Simulation summary

When unstrained Li3P (P63/mmc) is measured, the volume is 14.63 Å³/atom (167 K, diffraction). hexagonal lithium phosphide [P6_3/mmc, no. 194] (biaxially strained by -1% in the (0001) plane) was studied in PBEsol+D3, where its V/N equals 14 Å^3/atom.
In the lab, Na (P63/mmc) shows a volume of 37.81 Å³/atom (5 K, diffraction). Within GGA-PBE, hexagonal close-packed sodium is found to have a V/N of 37 Å^3/atom.